DFT results

WS2 (P63/mmc), sheet, 1 layer by DFT-LDA => computed bandgap energy 1.91 eV; vs measured: WS2 (2H monolayer, P63/mmc): optical gap = 2.04 eV (monolayer, film, 280 K, photoluminescence)
ordered Si1.5Ge0.5C (Imm2), P_C defect, 25% P doping by r²SCAN => density of states within about 0.4 eV of the Fermi energy 0.146 states/eV per atom
Ge2 Sb4 Se1 Te7 (Cm), free-standing 2D crystal, 1L by optB88-vdW (remark: doubtful) => ionization energy 4.68 eV
Ge2 Ni1 Pd1 (Pmc21), (010)-oriented surface, t_film = 18.0 Å by GGA-PBEsol => work function 4.37 eV
As4 Ca1 Mg1 Zn4 (P2/m), Na_Ca defect, 1 of 4 replaced by GGA-PBE => computed widest gap in the density of states around EF 0.203 eV, computed HOMO-LUMO gap 0.000 eV
vacancy-ordered double perovskite Cs2WCl6 (Fm-3m), (110)-oriented surface, t_film = 10.7 Å by GGA-PBEsol => density of states within about 0.2 eV of the Fermi energy 1.466 states/eV per atom
Mo3CP2 (R32), (10-10) surface, 6.2 Å film by MACE-MPA-0 (machine-learned potential) => surface energy γ 2.04 J m-2
Cr1 Hf1 N2 W2 (P4mm) by PET-OMat-S (machine-learned potential) => bulk modulus B0 289 GPa
As1 F6 Li1 (R-3), Sn_As defect, 1 of 4 replaced by DFT-LDA => total magnetization of the cell 1 μB, largest local spin magnetic moment μ_spin 0.094 μB
Cu1 In1 O2 (R3m), (11-20)-oriented surface, t_film = 7.0 Å by r²SCAN => ionization energy 4.73 eV
Nb1 O8 Ta1 Y2 (P2), neutral Ta_i defect, relative to the pure elements, supercell of 24 atoms by GGA-PBE => E_form 4.17 eV
Co2 Fe3 Ni1 (P4/mmm) by GGA-PBE (remark: without LO-TO splitting) => ω_max(Γ) 268 cm-1